First-principles data

Task: estimate the DFT-r2SCAN result for NbVAs [P4/nmm].
Answer: density 7.94 g/cm³, cohesive energy 5.28 eV/atom and states at Fermi level 0.613 per eV per atom

Q: What does DFT-HSE06 give for Ag2FeCl4 [No. 65]?
A: The calculated band gap is 2.91 eV.

Q: What does DFT-r2SCAN give for Mn2Pt5Zn [No. 123]?
A: The density is 16.28 g/cm³, the energy above competing phases is 44 meV/atom, the cohesive energy is 5.10 eV/atom and the states at Fermi level is 0.34 per eV per atom.

Task: estimate the Boltzmann equation in PET-MAD, on a structure that the potential relaxed and DFT didn't result for Cs2BeSiO4 [C2] (temperature: 300).
Answer: share of the lattice thermal conductivity that is tunnelling between modes at 300 K by the Boltzmann equation in a learned potential 6 %, share of the heat-carrying phonons' scattering that is by four-phonon collisions at 300 K by the Boltzmann equation in a learned potential 13 % and free path beyond which half of the heat is carried at 300 K by the Boltzmann equation in a learned potential 7.1 nm

Q: What does DFT-r2SCAN give for double perovskite NaBa2OsO6?
A: The density is 6.84 g/cm³, the energy above competing phases is -100 meV/atom and the cohesive energy is 5.24 eV/atom.

Q: What does DFT-r2SCAN give for MnRuF6 [No. 2]?
A: The volume is 12.9 Å³/atom.

Task: estimate the r2SCANh result for Lu4Hf3O12 [No. 2].
Answer: net moment 0.00 μB/atom

Task: estimate the r2SCAN+D4 result for AgScSe2 [No. 160].
Answer: calculated band gap 1.14 eV

Task: estimate the rev-vdW-DF2 result for (C4H4N2)(C2I2) [No. 12].
Answer: density 2.70 g/cm³

Task: estimate the DFT-PBE result for Cs4PtI2 [Fd-3m].
Answer: energy of formation -0.84 eV/atom

Q: What does r2SCAN+rVV10 give for RbK4Cl5 [Pmmn]?
A: The density is 2.07 g/cm³ and the cohesive energy is 3.36 eV/atom.

Task: estimate the DFT-r2SCAN result for Mn3FeIr6 [No. 123].
Answer: largest atomic moment 3.50 μB, magnetisation 0.25 T, size of the spin polarisation at Fermi level 4 % and lead of parallel spins over the best other order -277 meV per magnetic atom

Q: What does r2SCAN+rVV10 give for Li3ScO3 [No. 221]?
A: The density is 2.62 g/cm³, the energy above competing phases is 92 meV/atom and the cohesive energy is 5.17 eV/atom.

Task: estimate the r2SCAN+D4 result for (C2H3N)(CNI) [R3m].
Answer: volume 16.2 Å³/atom

Q: What does DFT-PBE give for Rb2Cu2TiS4 [No. 132]?
A: The net moment is 0.00 μB/atom.

Task: estimate the DFT-r2SCAN result for sodium hexafluorophosphate [No. 149].
Answer: volume 12.3 Å³/atom
When NaPF6 (Fm-3m) is measured, the volume is 13.79 Å³/atom (diffraction).